Calculated properties

formula & symmetry & case & theory & remark & highest zone-center phonon [cm⁻¹] & experiment \\
\hline
InSbSe$_{2}$Te & R3m & - & PBE+D3(BJ) & without LO-TO splitting & 189 & - \\
Pb$_{2}$Al$_{2}$MnRe & P$\bar{4}$m2 & - & PET-OMat-S (machine-learned potential) & without LO-TO splitting & 302 & - \\
4H-carborundum & - & +3% [0001] uniaxial strain, lateral dimensions fixed & DFT (PBE) & without LO-TO splitting & 846 & unstrained SiC (3-layer polytype, F-43m): highest zone-centre phonon 795 cm⁻¹ (Raman) \\
Si3C5 & P-43m & -0.75% biaxial strain in the (001) plane & SevenNet-l3i5 (machine-learned potential) & without LO-TO splitting & 858 & - \\
CdSnSi2O7 & C2 & - & DFT (PBE) & without LO-TO splitting & 1022 & - \\
TiN (titanium(III) nitride) & - & at 12 GPa & MEAM (force field) & without LO-TO splitting & 495 & - \\
MgZn2O3 & P3m1 & -2% biaxial strain in the (0001) plane & CHGNet 0.3.0 (machine-learned potential) & without LO-TO splitting & 572 & - \\
Li$_{2}$GeWO$_{6}$ & P4/m & - & PET-MAD-S 1.6 (machine-learned potential) & without LO-TO splitting & 887 & - \\
AlGaN$_{2}$ & R3m & under biaxial strain of +3% in the (0001) plane & r2SCAN meta-GGA & without LO-TO splitting & 709 & - \\
Ni$_{3}$VSi$_{8}$ & Cmmm & - & PET-OMat-S (machine-learned potential) & without LO-TO splitting & 415 & - \\
AlY$_{2}$ScO$_{6}$ & P$\bar{6}$m2 & - & MACE-MPA-0 (machine-learned potential) & without LO-TO splitting & 812 & - \\
rock-salt sodium fluoride & Fm$\bar{3}$m & - & vdW-DF-cx & without LO-TO splitting & 237 & highest zone-centre phonon 250.5 cm⁻¹ \\
AlYSi$_{2}$O$_{7}$ & C2 & - & MACE-MPA-0 (machine-learned potential) & without LO-TO splitting & 950 & - \\
4H-zinc monosulfide & - & - & Stillinger-Weber (force field) & without LO-TO splitting & 474 & ZnS (F-43m): highest zone-centre phonon 277 cm⁻¹ (Raman scattering at room temperature) \\
SnGe & C2/m & under biaxial strain of +1.5% in the (001) plane & PET-OMAD-S (machine-learned potential) & without LO-TO splitting & 155 & - \\
Pb$_{2}$CGe & P3m1 & - & DFT (PBEsol) & without LO-TO splitting & 472 & - \\
Sn$_{4}$PbS$_{5}$ & I4/mmm & - & PET-MAD-S 1.6 (machine-learned potential) & without LO-TO splitting & 223 & - \\
InGa2Sb3 & R3 & - & MACE-MPA-0 (machine-learned potential) & without LO-TO splitting & 200 & - \\
Hg$_{6}$S$_{3}$Te$_{2}$Se & P31m & - & Stillinger-Weber (force field) & without LO-TO splitting & 332 & - \\
Al$_{2}$GaP$_{3}$ & P3m1 & - & GFN1-xTB (tight binding) & without LO-TO splitting & 390 & - \\
AlBN2 & R3m & - & PET-MAD-S 1.6 (machine-learned potential) & without LO-TO splitting & 1048 & - \\
Al$_{3}$InN$_{4}$ & P3m1 & - & DFT (PBEsol) & without LO-TO splitting & 807 & - \\
Ir$_{6}$Fe$_{3}$GeSi$_{2}$ & P$\bar{3}$m1 & - & MACE-MPA-0 (machine-learned potential) & without LO-TO splitting & 318 & - \\
NbScC$_{2}$ & P4/mmm & - & DFT (PBE) & without LO-TO splitting & 604 & - \\
CoAgAl2 & P4/mmm & +2% uniaxial strain along [001] & DFT (PBEsol) & without LO-TO splitting & 346 & - \\
TiSiO$_{4}$ (titanium orthosilicate) & Cmmm & - & rigid-ion Morse (force field) & without LO-TO splitting & 953 & - \\
Cd$_{2}$SeTe & P3m1 & under biaxial strain of +1.5% in the (0001) plane & bond-order (force field) & without LO-TO splitting & 211 & - \\
CuTi & P4/nmm & under biaxial strain of -4.5% in the (001) plane & DFT-LDA & without LO-TO splitting & 319 & - \\
MoW$_{2}$Si$_{6}$ & C222 & biaxially strained by -3% in the (010) plane, cell otherwise fixed & DFT (PBEsol) & without LO-TO splitting & 475 & - \\
rock-salt lead monotelluride & Fm$\bar{3}$m & +2.4% [001] uniaxial strain, lateral dimensions fixed & DFT (PBEsol) & without LO-TO splitting & 45 & unstrained PbTe (Fm-3m): highest zone-centre phonon 31.7 cm⁻¹ (a transverse optical mode, at 300 K) \\
hexagonal Rb3Sb & P63/mmc & - & PET-MAD-S 1.6 (machine-learned potential) & without LO-TO splitting & 92 & - \\
Ga$_{2}$InP$_{2}$As & P3m1 & at 4 GPa & GFN1-xTB (tight binding) & without LO-TO splitting & 367 & - \\